1. Ru2TiSi (Fm-3m): revTPSS theoretical E_gap 0.00 eV [lab value: band gap = 0.24 eV (polycrystal)]
2. orthorhombic FeSi₂: BLYP formation energy from the elements -0.17 eV atom⁻¹ [lab value: formation enthalpy = -18.6 kcal/mol, or -0.269 eV/atom (298 K)]